First-principles data

Task: estimate the DFT (PBE) result for CdZn2SnSe2Te2 (Cmm2).
Answer: atomic volume 31 Å³ per atom

Task: estimate the DFT-LDA result for Au2Cu (P63/mmc).
Answer: electronic density of states near the Fermi level (within about 0.2 eV) 0.292 states/eV per atom

Q: What does GW (G0W0@LDA) give for rock-salt RbBr (Fm-3m)?
A: The calculated Eg^dir is 6.687 eV.
Experimentally, it has a band gap of 7.5 eV (at an uncertain temperature).

Q: What does DFT (PBE) give for zincblende ZnS (F-43m) (uniaxially strained by +1.6% along [001], zero transverse strain) (remark: without LO-TO splitting)?
A: The maximum zone-center phonon frequency (no LO-TO splitting) is 253 cm⁻¹.
When unstrained ZnS (F-43m) is measured, the highest zone-centre phonon is 278 cm⁻¹ (at 16 K, by Raman scattering).